## Ga2Ni4TiY [No. 187]
AM05 results
volume: 14.3 Å³/atom

## LaCoGe3 [I4mm]
DFT-LDA results
volume: 17.8 Å³/atom
experiment: volume = 18.67 Å³/atom (diffraction)

## HOSeY [No. 11]
r2SCAN+D3(BJ) results
volume: 16.5 Å³/atom

## AgCs4Cu3 [No. 25]
r²SCAN results
volume: 39.8 Å³/atom

## Br6K2PTl [No. 148]
optPBE-vdW results
volume: 36.4 Å³/atom

## YSF [P63mc]
r²SCAN results
volume: 19.3 Å³/atom
experiment: YSF (P63/mmc): volume = 19.75 Å³/atom (diffraction)

## PtTe5 [No. 65], at 1.5 gigapascals
r2SCAN+rVV10 results
volume: 28.5 Å³/atom

## AsBa2F2SbZn2 [No. 99], under uniaxial strain of -1.5% in the [100] direction
PET-MAD-S 1.6 (machine-learned potential) results
volume: 22.6 Å³/atom

## ordered AlAs0.2Sb0.8 [No. 160], at 0.5 gigapascals
PET-MAD-S 1.6 (machine-learned potential) results
volume: 27.9 Å³/atom

## ordered Cd0.25Zn0.5Hg0.25Se0.25Te0.75 [No. 8], +2% (001) biaxial strain
HSE results
volume: 31.0 Å³/atom

## S3Se3SnW2 [No. 8]
r2SCAN+D3(BJ) results
volume: 21.0 Å³/atom

## Na2HgSe2 [I4/mmm]
r²SCAN results
volume: 29.5 Å³/atom